With r²SCAN, we obtain for Ru2YSrGe2 (space group No. 99) (at the lattice parameters of SrCaRu2Ge2) a ρ_0λ along c of 29.55 10⁻¹⁶ Ω m².

Calculations on Ga4SrO7 (space group No. 15) (ε_[010] = +1.5%, uniaxial) with r2SCAN+D3(BJ)-ATM yield a total energy per atom referenced to zero strain of 1.213 meV per atom and a σ_uniaxial (tensile > 0) of 1.854 GPa.

Calculations on chalcopyrite CuInS2 (space group I-42d) (+3% biaxial strain in the (001) plane, other dimensions held) with r²SCAN (remark: without LO-TO splitting) yield a maximum zone-center phonon frequency (no LO-TO splitting) of 293 cm⁻¹. When unstrained CuInS2 (I-42d) is measured, the highest zone-centre phonon is 328 cm⁻¹ (infrared spectroscopy).

Calculations on Cu2CdPbS2Se2 (space group C2) with LDA yield a near-Fermi-level density of states (DOS, window half-width ≈ 0.2 eV) of 0.248 states/eV per atom.

With DD-r2SCANH, we obtain for β-bismuth tetratitanate (biaxial ε_∥ = +1%, (001) plane) a calculated minimum direct energy gap of 4.304 eV.

Calculations on zinc-blende AlAs (space group F-43m) with HSE yield a calculated band gap of 2.12 eV. In experiments on it, the band gap is 2.16 eV (cubic, indirect).

Calculations on Na2Cs4AsP (space group No. 187) with PET-OMat-S+D3(BJ) (machine-learned potential) yield a V/N of 39.1 Å³ per atom.

Calculations on IrAgK2Cl6 (space group No. 164) (ε_[1-100] = -0.5%, uniaxial) with HSE yield a calculated minimum direct energy gap of 3.585 eV, a total energy per atom referenced to zero strain of 0.041 meV per atom and a σ_uniaxial (tensile > 0) of -0.088 GPa.

With PET-OMAD-S (machine-learned potential), we obtain for HgAg2SbTe4 (space group No. 121) a second-order elastic constant C44 of 11.45 GPa, a VRH Poisson's ratio of 0.398, a longitudinal wave speed c_L in a polycrystal of 2.842 km/s, an aggregate shear-wave velocity V_S of 1.172 km/s and a Debye temperature derived from elastic moduli of 122.3 K.

Calculations on V2HfB6 (space group No. 191) with r²SCAN yield a V/N of 8.5 Å³ per atom.

Calculations on TaV2C3 (space group P-6m2) with GGA-PBEsol yield an aggregate shear-wave velocity V_S of 3.875 km/s and a Debye temperature derived from elastic moduli of 601.0 K.

With GGA-PBEsol, we obtain for Zn4ZrY (space group No. 216) (at the lattice parameters of YZrAl4) a near-Fermi-level density of states (DOS, window half-width ≈ 0.2 eV) of 1.255 states/eV per atom.

With MS2, we obtain for AlK2H5 (space group No. 123) an enthalpy of formation of -0.35 eV atom⁻¹.

Calculations on Sr2MgZn (space group P4mm) with GGA-PBEsol (remark: without LO-TO splitting) yield a maximum zone-center phonon frequency (no LO-TO splitting) of 195 cm⁻¹.

Calculations on Sr2AlNbO6 (space group I4/m) with GGA-PBEsol yield a calculated band gap of 3.09 eV.

With rMS-RPBEl, we obtain for TaVIr6Al4 (space group I4/mmm) (+1.2% uniaxial strain along [001]) a near-Fermi-level density of states (DOS, window half-width ≈ 0.4 eV) of 0.365 states/eV per atom, a total energy per atom referenced to zero strain of 1.517 meV per atom and a σ_uniaxial (tensile > 0) of 3.025 GPa.

With GGA-PBEsol, we obtain for BeCs4As2 (space group No. 166) an enthalpy of formation of -0.40 eV atom⁻¹.

With HLE17, we obtain for CoGaF6 (space group No. 148) a near-Fermi-level density of states (DOS, window half-width ≈ 0.2 eV) of 0.959 states/eV per atom, a spin polarization near the Fermi level of -100 % and a largest local spin magnetic moment μ_spin of 3.097 μ_B.

With GAM, we obtain for A-type yttrium sesquioxide (space group No. 164) an enthalpy of formation of -3.08 eV atom⁻¹. In experiments on Y2O3 (Ia-3), the formation enthalpy is -1905.3 kJ/mol (298 K).

Calculations on Ba3InO4F (space group I4/mcm) with SevenNet-l3i5 (machine-learned potential) (remark: without LO-TO splitting) yield a maximum zone-center phonon frequency (no LO-TO splitting) of 577 cm⁻¹.

Calculations on Ba2N2F (space group No. 15) with OFR2 yield a near-Fermi-level density of states (DOS, window half-width ≈ 0.2 eV) of 0.391 states/eV per atom.

With mBEEF, we obtain for ordered TaIn0.5Al0.5 (space group No. 119) (at the lattice parameters of Zr2InAl) a near-Fermi-level density of states (DOS, window half-width ≈ 0.2 eV) of 0.808 states/eV per atom and an average electron speed at the Fermi level of 3.664 10⁵ m/s.

Calculations on CdPb3S2Se2 (space group No. 160) with MS2 (remark: doubtful) yield an average electron effective mass of 0.17 m_e.

With LDA, we obtain for germanium(IV) oxide (space group No. 141) a V/N of 10.3 Å³ per atom. Measurements on GeO2 (P42/mnm) find a volume of 9.21 Å³/atom (diffraction).

With SCAN+rVV10, we obtain for Ag2GeSeTe (space group No. 11) a calculated band gap of 0.00 eV.

With MGGAC, we obtain for RbBrF2 (space group No. 194) (biaxial ε_∥ = -1%, (0001) plane) a calculated band gap of 4.08 eV.

Calculations on V4C2PS (space group No. 187) with optB88-vdW yield a near-Fermi-level density of states (DOS, window half-width ≈ 0.2 eV) of 0.589 states/eV per atom.

With r²SCAN, we obtain for ordered ZnSe0.5Te0.5 (space group No. 123) a V/N of 21.2 Å³ per atom.

With PBEsol+D3(BJ), we obtain for GaGeSb (space group No. 166) a near-Fermi-level density of states (DOS, window half-width ≈ 0.2 eV) of 0.116 states/eV per atom.

Calculations on In2WTi5 (space group No. 139) with PET-OMat-S (machine-learned potential) yield a lowest optical-branch frequency at the BZ center (negative for an imaginary mode) of 90.33 cm⁻¹.

Calculations on Mg3HgS4 (space group P-43m) (+3% biaxial strain in the (110) plane, other dimensions held) with DD-r2SCANH+SOC yield a calculated band gap of 3.37 eV.

With HSE, we obtain for Rh2Ti2AsP (space group No. 115) a calculated band gap of 1.63 eV.